DFT results

## GaB4P5 (Cm), +2.4% (001) biaxial strain
PET-OMat-S (machine-learned potential) results
volume per atom: 13.7 Å^3/atom

## Ti2IrPtSi4 (Pm), -0.5% uniaxial deformation along [010]
PET-MAD-S 1.6 (machine-learned potential) results
volume per atom: 14.5 Å^3/atom

## Mg3FeAlO6 (R3m)
PBE+U results
volume per atom: 11.1 Å^3/atom

## In2GaPAs2 (Imm2)
SevenNet-0 (machine-learned potential) results
volume per atom: 26.3 Å^3/atom

## YSc2N3 (I4/mmm), +1.6% (001) biaxial strain
LAK results
volume per atom: 13.2 Å^3/atom

## HgZnSSe (R3m), +2% biaxial strain in the (0001) plane
PET-OMAD-S (machine-learned potential) results
volume per atom: 24.3 Å^3/atom

## TaVN2 (P-6)
DFT-PBEsol results
volume per atom: 10.2 Å^3/atom

## Ni5AuSn2 (Amm2)
PET-OMat-S (machine-learned potential) results
volume per atom: 13.9 Å^3/atom

## CoPd3 (P63/mmc)
DFT-r2SCAN results
volume per atom: 14.2 Å^3/atom

## lonsdaleite (C) (P63/mmc)
SevenNet-l3i5 (machine-learned potential) results
volume per atom: 5.7 Å^3/atom
observed: volume = 5.66 Å³/atom (diffraction)

## Ge2Sb2S5 (Cm), +1.6% uniaxial deformation along [001]
DFT-r2SCAN results
remark: doubtful: the cells may differ in a second way, such as a distortion that only some of them made, so their differences needn't come from the stated change
volume per atom: 24.1 Å^3/atom

## LiMgIn2 (F-43m), 6 GPa
optB88-vdW results
volume per atom: 20.4 Å^3/atom

## NaPtGe3 (I4mm)
DFT-PBEsol results
volume per atom: 19.7 Å^3/atom

## Sc2CuS3Se (P-6m2), +1.5% uniaxial deformation along [11-20]
DFT (LDA) results
volume per atom: 20.1 Å^3/atom

## rutile-type tantalum dioxide
DFT-r2SCAN results
volume per atom: 11.7 Å^3/atom
observed: TaO2 (I41/a): volume = 11.31 Å³/atom (diffraction)

## KCoF3 (P4/mmm), at 4.5 GPa
DFT-PBEsol results
volume per atom: 12.5 Å^3/atom
observed: KCoF3 (Pm-3m) at ambient pressure: volume = 13.49 Å³/atom (diffraction)